Computed values

In experiments on LuPd2Sn (Fm-3m), the superconducting temperature is 3.05 K (by transport measurements). At the isotropic Eliashberg theory in PBEsol level, LuPd2Sn in Fm-3m shows a superconducting temperature by isotropic Eliashberg theory of 2.3 K.